Simulation summary

Ca1 Cu1 O7 P2 (No. 14) by r2SCAN+rVV10, with HSE06's ε∞ → static permittivity 7.5 [experiment: static permittivity 7.33 (ceramic, at microwave frequency)]
kyawthuite (BiSbO4) (No. 15) by r2SCAN0 → static permittivity 18.2 [experiment: static permittivity 19.3 (powder, microwave dielectric measurement)]